DFT results

Calculations on In₂AlAs₂Sb (P3m1, #156) ((0001) biaxial strain, ε = -0.8%) with DFT (PBEsol) (remark: without LO-TO splitting) yield an ω_max(Γ) of 339 1/cm.
With SevenNet-l3i5 (machine-learned potential), we obtain for an atomically thin sheet of MoS₂ (remark: without LO-TO splitting) an ω_max(Γ) of 468 1/cm.
Calculations on Co₄GeBi (P6̄m2, #187) with SevenNet-0 (machine-learned potential) (remark: without LO-TO splitting) yield an ω_max(Γ) of 211 1/cm.
Calculations on Al3As2Sb (I-4m2) with PET-OMAD-S (machine-learned potential) (remark: without LO-TO splitting) yield an ω_max(Γ) of 359 1/cm.
With DFT (LDA), we obtain for WC-type MoN (P-6m2) (+2% uniaxial strain along [1-100]) (remark: without LO-TO splitting) an ω_max(Γ) of 522 1/cm.
With DFT (PBEsol), we obtain for BaZnF₄ (Cmc2₁, #36) (+1% [100] uniaxial strain, lateral dimensions fixed) (remark: without LO-TO splitting) an ω_max(Γ) of 465 1/cm.
With Stillinger-Weber (force field), we obtain for HgZn3Te4 (P3m1) (remark: without LO-TO splitting) an ω_max(Γ) of 274 1/cm.
Calculations on SnPb₃Ge₄ (Pmm2, #25) with MACE-MPA-0 (machine-learned potential) (remark: without LO-TO splitting) yield an ω_max(Γ) of 169 1/cm.
With PET-OMAD-S (machine-learned potential), we obtain for MoRe (P3m1, #156) (remark: without LO-TO splitting) an ω_max(Γ) of 233 1/cm.
With MACE-MPA-0 (machine-learned potential), we obtain for Li2TaPO6 (R3) (remark: without LO-TO splitting) an ω_max(Γ) of 863 1/cm.
Calculations on Pb₂ZrSnO₆ (P4mm, #99) with SevenNet-l3i5 (machine-learned potential) (remark: without LO-TO splitting) yield an ω_max(Γ) of 725 1/cm.
With DFT (PBEsol), we obtain for wurtzite InP (P6₃mc, #186) (uniaxial [0001] strain of +3%) (remark: without LO-TO splitting) an ω_max(Γ) of 315 1/cm. Measurements on unstrained InP (zinc blende, F-43m) find a highest zone-centre phonon of 305 cm⁻¹ (single crystal, 300 K, Raman scattering).
With MACE-MPA-0 (machine-learned potential), we obtain for ZrSi₅N₈ (Pm, #6) (remark: without LO-TO splitting) an ω_max(Γ) of 938 1/cm.
With AM05, we obtain for rock-salt HfC (Fm-3m) (remark: without LO-TO splitting) an ω_max(Γ) of 454 1/cm.
With GFN1-xTB (tight binding), we obtain for B₄N₃P (Amm2, #38) (remark: without LO-TO splitting) an ω_max(Γ) of 1067 1/cm.
With PET-OMat-S (machine-learned potential), we obtain for Cs₂ZrCl₃I₃ (R3m, #160) (remark: without LO-TO splitting) an ω_max(Γ) of 301 1/cm.
With DFT (PBEsol), we obtain for TiO2 (Pnma) (remark: without LO-TO splitting) an ω_max(Γ) of 1007 1/cm. Measurements on TiO2 (rutile, P42/mnm) find a highest zone-centre phonon of 826 cm⁻¹ (B2g, highest Raman-active mode).
Calculations on BN (P6̄m2, #187) with DFT (LDA) (remark: without LO-TO splitting) yield an ω_max(Γ) of 1393 1/cm. Measurements on BN (hexagonal, AA' stacking, P63/mmc) find a highest zone-centre phonon of 1366 cm⁻¹ (Raman spectroscopy).
Calculations on NaAgClBr (R3m, #160) ((0001) biaxial strain, ε = +1%) with DFT (PBE) (remark: without LO-TO splitting) yield an ω_max(Γ) of 152 1/cm.
With AM05, we obtain for CuF (P6₃mc, #186) (remark: without LO-TO splitting) an ω_max(Γ) of 445 1/cm.
Calculations on ordered MnZn₀.₅Hg₀.₅Sb₂ (P3̄m1, #164) with MACE-MPA-0 (machine-learned potential) (remark: not the ground state; without LO-TO splitting) yield an ω_max(Γ) of 154 1/cm.
With DFT (r2SCAN), we obtain for CSi3 (P3m1) (remark: without LO-TO splitting) an ω_max(Γ) of 747 1/cm.
Calculations on hexagonal diamond Sn (P63/mmc) with PBE+D3(BJ) (remark: without LO-TO splitting) yield an ω_max(Γ) of 188 1/cm. In experiments on Sn (β-Sn, I41/amd), the highest zone-centre phonon is 132.5 cm⁻¹ (Γ5 mode, neutron scattering).
With DFT (PBE), we obtain for ordered ZnS₀.₅Se₀.₅ (P3m1, #156) (uniaxial [112̄0] strain of -1.5%) (remark: without LO-TO splitting) an ω_max(Γ) of 286 1/cm.
Calculations on an atomically thin sheet of ordered InTe₀.₅Se₀.₅ with r²SCAN+SOC (remark: without LO-TO splitting) yield an ω_max(Γ) of 212 1/cm.
Calculations on tetragonal rutile SnO₂ ((110) biaxial strain, ε = -2.4%) with DFT (PBE) (remark: without LO-TO splitting) yield an ω_max(Γ) of 763 1/cm. In experiments on unstrained SnO2 (rutile, P42/mnm), the highest zone-centre phonon is 782 cm⁻¹ (single crystal, B2g).
With MACE-MPA-0 (machine-learned potential), we obtain for LiFeN (P6₃mc, #186) (+1.5% [0001] uniaxial strain, lateral dimensions fixed) (remark: doubtful: it relaxed to a cell whose proportions differ from the given one's by over 8%; without LO-TO splitting) an ω_max(Γ) of 431 1/cm.
Calculations on FeRu3Zn2Si2 (I4mm) with MACE-MPA-0 (machine-learned potential) (remark: without LO-TO splitting) yield an ω_max(Γ) of 319 1/cm.
Calculations on La8Se (P-62m) with PET-OMAD-S (machine-learned potential) (remark: without LO-TO splitting) yield an ω_max(Γ) of 148 1/cm.
Calculations on Sr2ScNbO6 (P4/mmm) with MACE-MPA-0 (machine-learned potential) (remark: without LO-TO splitting) yield an ω_max(Γ) of 759 1/cm.
With SevenNet-0 (machine-learned potential), we obtain for ordered PbZr₀.₅Hf₀.₅O₃ (Pmm2, #25) (remark: without LO-TO splitting) an ω_max(Γ) of 691 1/cm.
With DFT (r2SCAN), we obtain for YGa₂N₃ (Immm, #71) (remark: without LO-TO splitting) an ω_max(Γ) of 613 1/cm.